First-principles data

Calculations on tetragonal CdZn₂PAs (space group P4mm) with LDA yield a calculated band gap of 0.00 eV. Calculations on anatase-type ZrO₂ (uniaxially strained by +0.5% along [001]) with PBEsol yield a calculated band gap of 3.92 eV. Experimentally, unstrained ZrO2 (phase not stated) has a band gap of 5.8 eV. With GLLB-SC, we obtain for wurtzite CuI (uniaxially strained by -0.8% along [0001]) a calculated band gap of 2.61 eV. Measurements on unstrained CuI (F-43m) find a band gap of 2.95 eV. Calculations on TaNb5C6 (space group P-6) (+2% biaxial strain in the (0001) plane) with RPBE yield a calculated band gap of 0.00 eV. With HSE06@PBE, we obtain for orthorhombic Al₃PAs₂ (space group Imm2) a calculated band gap of 2.14 eV. With HSE06@PBE, we obtain for monoclinic C₂SiN₄ (space group Cc) (+2.25% shear deformation between [010] and [001]) (remark: doubtful: the k-points may have missed a band edge, or a crossing of bands) a calculated band gap of 2.92 eV. With PW91, we obtain for rhombohedral RuCoSi₄ (space group R-3m) (under 16 GPa) a calculated band gap of 0.00 eV. Calculations on monoclinic MnNbSi₂ (space group P2₁) (ε = +1.6% along [010], all other strain components zero) with PBEsol yield a calculated band gap of 0.00 eV. With PBEsol, we obtain for a sheet of CeLaTe6 a calculated band gap of 0.00 eV. With PBE0@PBE, we obtain for monoclinic Hf₂N₂O (space group Cm) (+6.75% shear deformation between [010] and [100]) a calculated band gap of 3.71 eV. Calculations on cubic Ti₃Mo (space group Fm-3m) with PBEsol yield a calculated band gap of 0.00 eV. With GLLB-SC, we obtain for WMoS3Se (space group P3m1) (at 1 GPa) a calculated band gap of 1.08 eV.